DFT results

monoclinic PdAu2 (C2/m), [010] axis strained uniaxially by -3.6% by PBEsol+DMFT => maximum dynamically screened moment of a d shell in the paramagnetic state 0.014 μB, largest instantaneous d-electron local moment 0.617 μB, ratio of the quasiparticle effective mass to the band mass 1.022
monoclinic C10H8I2N2Pt (C2/c), 6 GPa by r2SCAN+D3(BJ) => V/N 10.3 Å^3/atom [experimental value: C10H8I2N2Pt (C2/c) at ambient pressure: volume = 13.24 Å³/atom (295 K, diffraction)]